Calculated properties

DFT-r2SCAN predicts that the (001) face of α-KAlH4 has a surface energy of 0.15 J/m^2. DFT-HSE06 gives Sr3MgO4 in Amm2 a computed E_gap of 3.81 eV. DFT-r2SCAN gives the (20-21) face of Ti7Ni3 in P6_3mc, #186 (nonmagnetic calculation) a surface energy of 2.12 J/m^2. DFT-r2SCAN gives full-Heusler Co2FeSi a heat of formation of -0.42 eV/atom. Experiment gives it a formation enthalpy of -154 kJ/mol (powder, 298 K, high-temperature direct synthesis calorimetry). r2SCAN+U predicts that CaCoF6 in P-1, #2 has a shear modulus μ of 18 GPa and a modulus of elasticity in tension of 42 GPa. r2SCAN+rVV10 gives NaReO4 in P2_1/c, #14 a heat of formation of -1.98 eV/atom. Experimentally, NaReO4 (I41/a) has a formation enthalpy of -1057.1 kJ/mol (298 K). DD-r2SCANH with spin-orbit coupling gives Ag3AsSe3 in R3c, #161 a smallest vertical gap relative to the band gap E_g, both from DD-r2SCANH of 0.45 eV. DFT-PBEsol predicts that Mo2Ni3Ge in P6_3/mmc, #194 has a net magnetic moment μ of 0.00 μ_B/atom. DFT-r2SCAN gives Ta3AlC2 MAX phase a theoretical density of 12.45 g/cm³, an energy relative to the most stable decomposition products of -15 meV atom⁻¹, a cohesive energy per atom of 7.77 eV/atom and an electronic density of states at the Fermi level N(E_F) of 0.07 per eV per atom. When it is measured, the density is 12.2 g/cm³ (theoretical density from lattice parameters). DFT-r2SCAN gives BaTa6O16 in Amm2, #38 a cell volume per atom of 13.1 Å3/atom. G0W0 from HSE06 with spin-orbit coupling gives Ag3TeS in P-1, #2 a signed inversion gap at the G0W0 level (negative when bands are inverted) of -0.19 eV and a G0W0 class margin of 0.03 eV. DFT-r2SCAN gives CdGa2GeN4 in I-42m, #121 a theoretical density of 6.48 g/cm³, an energy relative to the most stable decomposition products of 47 meV atom⁻¹ and a cohesive energy per atom of 4.06 eV/atom. an independent-particle absorption spectrum (r2SCAN+U, shifted to HSE06's gap) gives scheelite-type BaMoO4 in I41/a (gap: HSE06, wavelength: 589, thickness: 500) a computed absorption onset relative to the band gap of 0.10 eV, a refractive index at 589 nm of 1.98 and a Δn at 589 nm of 0.032. DFT-r2SCAN gives PrMnO4 in I4_1/amd, #141 a B_0 of 121 GPa. r2SCAN+rVV10 gives RaMg2Sb2 in P-3m1, #164 a cell volume per atom of 33.4 Å3/atom. DFT-HSE06 predicts that SiTe in Cmcm, #63 has a computed E_gap of 0.00 eV. Experiment gives SiTe (amorphous) an optical gap of 1.24 eV (mobility edge to mobility edge transition, pump-probe reflectivity).